DFT results

1. Cd5SSe2Te2 (space group I4mm): GGA-PBEsol average volume per atom 24.0 Å³/atom
2. Sc2SSe2 (space group Immm): LDA computed smallest direct gap 0.893 eV
3. MgCdHg2S4 (space group P3m1): r2SCAN-L computed smallest direct gap 0.580 eV
4. Na3TeF (space group Pm-3m): B1WC computed smallest direct gap 3.533 eV
5. CaNiGeH (space group P4/nmm): r²SCAN density of states within about 0.2 eV of the Fermi energy 0.328 states/eV per atom
6. SrCa3Sb4N4 (space group Cm): optB86b-vdW density of states within about 0.4 eV of the Fermi energy 0.103 states/eV per atom
7. CdAlInO4 (space group Imma): MACE-MPA-0 (machine-learned potential) formation energy -2.06 eV atom⁻¹
8. TaSnSe2 (space group P-6m2), -0.75% uniaxial strain along [1-100]: r2SCAN+SOC density of states within about 0.2 eV of the Fermi energy 0.387 states/eV per atom, average Fermi velocity 5.339 10⁵ m/s
9. Hf2PdAl3 (space group R-3m): HSE (remark: without LO-TO splitting) highest phonon wavenumber at q = 0 (without LO–TO splitting) 465 cm^-1
10. MgTe (space group R-3m): r2SCAN+D3(BJ) (remark: without LO-TO splitting) highest phonon wavenumber at q = 0 (without LO–TO splitting) 260 cm^-1
11. beta-Ga2O3, ε_biax = +3% in the (010) plane: PET-OMAD-S (machine-learned potential) average volume per atom 11.1 Å³/atom [experiment: unstrained Ga2O3 (C2/m): volume 10.44 Å³/atom (273 K, diffraction)]
12. In2CdF4 (space group I4/mmm), ε_biax = +3.6% in the (001) plane, all other strains zero: r2SCAN+rVV10 lowest optical phonon frequency at Γ (imaginary shown as negative) 50.09 cm^-1
13. Mg3Sr (space group Fm-3m): GGA-PBEsol calculated density 2.420 g cm⁻³, mean nearest-neighbour (NN) spacing 3.295 Å, a 7.609 Å, mean Sr-site bond distance (CN = 8) 3.295 Å
14. LaZr2Ir2 (space group I4/mmm): r²SCAN (remark: without LO-TO splitting) highest phonon wavenumber at q = 0 (without LO–TO splitting) 225 cm^-1
15. InAlS2 (space group Pnma): LDA average volume per atom 22.0 Å³/atom
16. Si2GeC (space group C2/m): vdW-DF3-opt2 (remark: doubtful: it includes the strain energy of another functional's geometry) SiGe–SiC mixing energy (C2/m endmembers as reference) 110.2 meV/atom